Calculations on MgHfF6 (magnesium hafnium fluoride) (P312) with PBE0 yield a volume per atom of 13.5 Å^3/atom.
Calculations on Pt3Tl2Sb (platinum thallium antimonide) (P-6m2) with r2SCAN+rVV10 yield a volume per atom of 21.4 Å^3/atom.
Calculations on MnPtF8 (manganese platinum fluoride) (C2) with r2SCAN+U yield a net magnetization of 0.00 μB/atom.
With DFT-r2SCAN, we obtain for La2CeO5 (lanthanum cerium oxide) (Pbam) a density of 7.06 g cm⁻³, a formation energy with respect to competing phases of 28 meV/atom and a cohesive energy per atom of 6.92 eV/atom.
With DFT-HSE06, we obtain for PdCs2I5Br (I4mm) a calculated bandgap of 0.45 eV.
Calculations on barium silicofluoride (F-43m) with a fit to the RPA's screening (on r2SCAN's bands) yield an inverse screening radius of 1.43 Å⁻¹.
When TaSe2 (P63/mmc) is measured, the volume is 21.67 Å³/atom (diffraction). Calculations on 1T-tantalum(IV) selenide (P-3m1) with r2SCAN+rVV10 yield a volume per atom of 22.1 Å^3/atom.
With PBEsol, harmonic, we obtain for Ca2BN2Cl (R-3m) a softest optical mode frequency at q = 0 in GGA-PBEsol (negative if unstable) of 77 cm⁻¹, a GGA-PBEsol frequency of the top Gamma-point phonon excluding the LO shift of 1757 cm⁻¹, a PBEsol frequency of the softest cell-doubling mode (negative values denote imaginary modes) of 41 cm⁻¹, a most negative imaginary-mode wavenumber calculated with the PBEsol functional (0 if none) of 0 cm⁻¹, a highest phonon frequency calculated with PBEsol of 1814 cm⁻¹ and an average phonon frequency (PBEsol) of 391 cm⁻¹.
Experimentally, Tl2SnS3 (monoclinic, C2/m) has a density of 6.3 g/cm³ (calculated from lattice parameters, X-ray density). With DFT-r2SCAN, we obtain for Tl2SnS3 (Pnma) a density of 6.01 g cm⁻³, a formation energy with respect to competing phases of 31 meV/atom and a cohesive energy per atom of 3.20 eV/atom.
Calculations on intermetallic Sm3TiBi5 (P63/mcm) with r2SCAN+rVV10 yield a density of 10.28 g cm⁻³, a formation energy with respect to competing phases of 29 meV/atom and a N(EF) of 0.33 per eV per atom.
Calculations on CuAuIn2Se4 (copper gold indium selenide) (P-42m) with r2SCAN+rVV10 yield a formation enthalpy of -0.48 eV/atom.
Calculations on dolomite calcium magnesium dicarbonate with AFQMC on cohesion (with the RPA's size correction) yield an AFQMC atomization energy per atom of 5.84 eV/atom and a correlation share of E_coh of 33 %.